In experiments on UAsSe (P4/nmm), the ordered moment is 1.36 μB (for U, neutron diffraction). We ran rVV10 on UAsSe (space group P4/nmm) and found that its DOS near EF (about ±0.2 eV) is 1.421 states/eV per atom, its spin polarization around the Fermi energy is 85.46 % and its maximum local spin moment is 2.269 Bohr magnetons.
We ran r²SCAN+D3(BJ)-ATM on triclinic C22H32Te4 (space group P-1) and found that its CBM effective mass is 2.50 m₀.
We ran rev-vdW-DF2 on monoclinic HfSTe (space group P2/m) and found that its ΔE relative to R-3m is -1.44 meV atom⁻¹.
When hexagonal SrBa2I6 (space group P-62m) is calculated with r2SCAN, the volume is 41.0 A^3/atom.
When rhombohedral BiSb6As (space group R3m) is calculated with PET-OMat-S (machine-learned potential), the volume is 32.2 A^3/atom.
When SnSe3 (space group P4/nmm) is calculated with PBEsol (remark: doubtful: it relaxed to a cell whose proportions differ from the given one's by over 8%), the DOS near EF (about ±0.2 eV) is 0.350 states/eV per atom, the Voigt–Reuss–Hill shear modulus is 14.25 GPa, the isotropic Young's modulus in the Voigt–Reuss–Hill (VRH) scheme is 38.92 GPa, the C11 is 104.4 GPa, the C12 is 64.66 GPa and the C13 is 35.22 GPa.
We ran r²SCAN+rVV10+SOC on trigonal Cu3LuP2 (space group P-3m1) and found that its DOS near EF (about ±0.2 eV) is 0.066 states/eV per atom.
We ran r2SCAN on moganite (SiO2) (+3% shear strain between [010] and [001]) and found that its mean nearest-neighbour (NN) spacing is 1.612 Å, its smallest first-neighbour distance of silicon is 1.610 Å and its maximum distance from Si to its first-shell neighbors is 1.622 Å.
We ran HSE03 on monoclinic Pt5Cr (space group Pm) (-1.2% uniaxial strain along [010]) and found that its DOS near EF (about ±0.4 eV) is 0.656 states/eV per atom, its maximum local spin moment is 3.466 Bohr magnetons, its E_strain is 2.534 meV atom⁻¹ and its uniaxial tensile stress (negative in compression) is -4.174 GPa.
Experiment gives MnCsBr3 (P63/mmc) an ordered moment of 3.3 μB (for Mn, neutron diffraction). We ran DD-RSH-CAM on cubic MnCsBr3 (space group Pm-3m) and found that its maximum local spin moment is 4.668 Bohr magnetons.
We ran r2SCAN on tetragonal NiFe2Hf3 (space group I4/mmm) (I4/mmm order with 67% unlike pairs) and found that its DOS near EF (about ±0.4 eV) is 0.686 states/eV per atom and its configurational energy (P4/mmm ordering taken as zero) is 5.963 meV atom⁻¹.
We ran BEEF-vdW on monoclinic C4O2Se4 (space group P21/c) (at 6 GPa) and found that its volume is 15.9 A^3/atom.
We ran MS2 on AlB2-type TaB2 (space group P6/mmm) and found that its DOS near EF (about ±0.2 eV) is 0.327 states/eV per atom and its ⟨vF⟩ is 9.022 10⁵ m/s.
When cubic ZnCdRb2F6 (space group Fm-3m) is calculated with optB88-vdW (remark: doubtful: the differences between the cells may be largely numerical noise or rounding), the Voigt–Reuss–Hill shear modulus is 36.54 GPa, the isotropic Young's modulus in the Voigt–Reuss–Hill (VRH) scheme is 94.42 GPa, the C11 is 134.6 GPa, the C12 is 46.22 GPa and the C44 is 32.18 GPa.
When orthorhombic AlMnB (space group Cmmm) (on the lattice of MnGaB) is calculated with r2SCAN, the DOS near EF (about ±0.2 eV) is 0.373 states/eV per atom.
We ran SevenNet-0+D3(BJ) (machine-learned potential) on rhombohedral Pd2TiZrSi2 (space group R3m) and found that its volume is 17.3 A^3/atom.
We ran MACE-MPA-0 (machine-learned potential) on Co2Pt2Ni3 (space group Cmmm) and found that its bulk modulus K is 216 GPa.
When HfNb3Si2C6 (space group P3m1) (on the lattice of HfTi3Si2C6) is calculated with HSE06, the DOS near EF (about ±0.4 eV) is 0.269 states/eV per atom.
We ran r2SCAN on CsSiN (space group P4/nmm) (remark: doubtful) and found that its directionally averaged hole effective mass (harmonic mean) is 2.246 m₀.
We ran rVV10 on triclinic C4H5N3Se (space group P-1) (remark: without LO-TO splitting) and found that its highest Γ-point phonon frequency is 3148 cm-1.
When rhombohedral ordered Mg0.8Hg0.2Te (space group R-3m) (at 1 GPa) is calculated with r2SCAN, the volume is 26.4 A^3/atom.
When trigonal AlCsAsH (space group P3m1) (+0.8% biaxial strain in the (0001) plane) is calculated with r2SCAN, the directionally averaged hole effective mass (harmonic mean) is 1.159 m₀, the E_strain is 0.879 meV atom⁻¹ and the mean in-plane stress (negative in compression) is 0.707 GPa.
When tetragonal RuTiHf2 (space group P4/mmm) (-0.75% biaxial strain in the (001) plane) is calculated with r2SCAN, the out-of-plane strain ε⊥ for the (001) orientation is 0.767 %.
As measured, C8H6N2S6 (P21/c) at ambient pressure has a volume of 13.60 Å³/atom (150 K, diffraction). When monoclinic C8H6N2S6 (space group P21/c) (at 0.5 GPa) is calculated with PET-OMat-S+D3(BJ) (machine-learned potential) (remark: doubtful: it relaxed to a cell whose proportions differ from the given one's by over 8%), the volume is 12.5 A^3/atom.